First-principles data

## Cd2Hg2ZnSe3S2 [Cm]
MACE-MPA-0 (machine-learned potential) results
transverse elastic wave velocity in the polycrystal: 1.579 km s⁻¹
Debye characteristic temperature from elastic data: 175.2 K

## monoclinic Ag2HgSnS3Te(010) surface [Cm], 12.3 Å film
GGA-PBEsol results
conduction band minimum below the vacuum level: 5.08 eV

## hexagonal CsLuTe2 [P6_3/mmc]
GGA-PBEsol results
average volume per atom: 36.5 Å³/atom

## monoclinic Ge2Si3(110) surface [C2/c], 9.3 Å film, hydrogen-capped
HSE results
IP: 5.12 eV

## Li2SiO3 [Cmc21]
revTPSS results
calculated band gap: 5.44 eV

## delafossite CuGaO2 [R-3m], (10-10) surface, 4.3 Å film
vdW-DF2 results
calculated band gap: 0.00 eV
experimental value: bulk CuGaO2 (R-3m): band gap = 2.55 eV (powder, optical absorption)

## CaPb2Br6, Te_Br center (next to 3 Pb) in a sheet, 1 in 18
HSE results
remark: doubtful
IP: 7.02 eV

## tetragonal Ba2In5Al2Ga [P-4m2]
PET-OMAD-S (machine-learned potential) results
bulk modulus B0: 43 GPa

## monoclinic AsSeCl [C2/m], freestanding sheet, 2 layers
r²SCAN results
me*: 0.52 m_0

## Hf2SnSe6, sheet
r2SCAN-L results
conduction band minimum below the vacuum level: 5.49 eV

## Ca2PdCuP2 [P-6m2]
r2SCAN+rVV10 results
remark: doubtful
density of electronic states g(E) within roughly 0.4 eV on either side of the Fermi level: 0.241 states/eV per atom

## Ca5Ir3O12 [P-62m], B substituting for O (5-fold site), 1 in 24
GGA-PBEsol results
remark: doubtful: the average over energy may be far from the value at the Fermi level itself, and can even change the other way
density of electronic states g(E) within roughly 0.4 eV on either side of the Fermi level: 0.522 states/eV per atom